{"formula": "ZnSnSe₂", "sg": "R3m", "xc": "PBE+D3(BJ)", "a-axis lattice constant [Å]": 3.982, "lattice parameter c [Å]": 23.45, "crystal density [g/cm3]": 5.292, "avg. NN distance rNN [Å]": 2.563, "average spacing between adjacent layers [Å]": 7.816}
{"formula": "Al₂SrSi₂", "sg": "P-3m1", "experiment": "a = 4.19, c = 7.429 Å (trigonal CaAl2Si2-type, powder XRD)", "xc": "PBE", "a-axis lattice constant [Å]": 4.208, "lattice parameter c [Å]": 7.431}
{"formula": "NiCoFe₂", "sg": "P4/mmm", "xc": "PBE", "a-axis lattice constant [Å]": 2.907, "lattice parameter c [Å]": 5.449, "crystal density [g/cm3]": 8.269, "avg. NN distance rNN [Å]": 2.464, "minimum interatomic distance [Å]": 2.462}
{"formula": "15R-silicon carbide", "experiment": "a = 3.079, c = 37.78 Å (15R)", "xc": "PBE", "a-axis lattice constant [Å]": 3.093, "lattice parameter c [Å]": 37.96}